## TaVN2 (P-6m2), (11-20) surface, 8.6 Å thick film
DFT-PBE results
density of states within about 0.2 eV of the Fermi level: 0.651 states/eV per atom

## LiAgO (I4/mmm)
DFT (r2SCAN) results
shear modulus (Hill average): 25.43 GPa
Young's modulus (Hill average): 68.37 GPa
elastic constant C11: 118.7 GPa
elastic constant C12: 82.44 GPa
elastic constant C13: 42.84 GPa
elastic constant C33: 100.3 GPa

## WVS3Te (Pmn21)
optB88-vdW results
remark: doubtful: it includes the strain energy of another functional's geometry
energy of formation: -0.78 eV per atom

## ScAlSb2 (R3m), (11-20) surface, 8.9 Å thick film
DFT-PBE results
remark: doubtful: the cells may differ in a second way, such as a distortion that only some of them made, so their differences needn't come from the stated change
electron affinity: 4.66 eV

## LiAlSn2O6 (R3), neutral Li-on-Sn antisite (site 1 of 2), 40-atom cell, from the pure elements
PET-OMat-S (machine-learned potential) results
defect formation energy: 4.58 eV

## ordered Sc0.75Al0.25N (Pm-3m)
DFT (LDA) results
volume: 10.4 Å³ per atom

## PtPdSi2 (Pmc21)
WC results
density of states within about 0.2 eV of the Fermi level: 0.246 states/eV per atom

## Ni3Al4 (C2/m)
MACE-MPA-0 (machine-learned potential) results
remark: without LO-TO splitting
top optical phonon: 397 cm⁻¹

## LaYAl2O6 (R32)
DFT-PBEsol results
remark: doubtful: the cell and its end members may not have kept one structure
energy of mixing from LaAlO3 and YAlO3 in the R-3c structure: 17.21 meV/atom

## Cs2PdHgI5Cl (Fmm2)
PW91 results
volume: 41.7 Å³ per atom

## In3P2Sb (I-4m2)
DFT-PBEsol results
lattice constant a: 4.300 Å
lattice constant c: 18.20 Å
density: 5.210 g/cm³
mean distance to the nearest neighbour: 2.603 Å
shortest distance between two atoms: 2.571 Å

## alpha-NiS (P63/mmc), (11-20) surface, 5.1 Å film
DFT-PBEsol results
work function: 5.19 eV

## SnGeSb2Se2Te3 (Cm)
SevenNet-0 (machine-learned potential) results
highest zone-centre vibration of the computed cell: 156.3 cm⁻¹

## ordered Ba2Zr0.5Ti0.5SnO6 (I4/mmm)
DFT (r2SCAN) results
remark: doubtful
hole mass (harmonic mean over directions): 1.466 m_e

## Ga6SeS5, Cd(Ga) (site 3 of 6) in a sheet, substitution level 1/18
DFT (LDA) results
remark: doubtful
net spin moment of the cell: 0.500 μB
largest spin moment on one atom: 0.049 μB

## ordered Sn0.75Ge0.25S0.125Se0.625Te0.25 (Pm)
optB88-vdW results
volume: 29.8 Å³ per atom

## ordered Ga0.75Al0.25N (Amm2), Vac(N)[0] (next to 4 Ga), supercell of 32 atoms
hybrid DFT (HSE06) results
calculated gap between filled and empty levels: 0.000 eV

## AsPS3 (P21/c)
PBE+D3(BJ) results
mean electron mass: 0.89 electron masses

## GaAl2Sb3 (I-4m2), Ge(Sb) (next to 4 Al), substitution level 1/15
DFT-PBEsol results
substitution energy: 0.75 eV

## anti-CdCl2-type Cs2O, (11-20) surface, 18.6 Å thick film
PBEsol+D3(BJ) results
calculated band gap: 0.85 eV
observed: bulk Cs2O (R-3m): band gap 2.0 eV

## ordered Ga0.25Al0.75P0.75As0.25 (Pmm2), Cd(Ga), substitution level 1/4
DFT-PBE results
lattice constant a: 3.959 Å
lattice constant b: 3.926 Å
lattice constant c: 11.21 Å
mean distance from the doped site to its 4 nearest neighbours: 2.550 Å
change in volume per atom: 1.301 %

## fluorite-type CoSi2 (Fm-3m)
DFT (LDA) results
remark: doubtful: it includes the strain energy of another functional's geometry
energy of formation: -0.51 eV per atom
observed: formation enthalpy -102.93 kJ/mol

## TiTaAl6 (P4/mmm), vanadium substitutional on titanium, +1% biaxial strain in the (001) plane, 1/4 doping
PET-OMAD-S (machine-learned potential) results
substitution energy: 0.70 eV

## NaCl, (110) surface, 7.9 Å thick film
PBE+D3 results
electron affinity: 2.00 eV
observed: NaCl (Fm-3m): electron affinity 0.8 eV (published photoelectric threshold minus luminescence-excitation gap)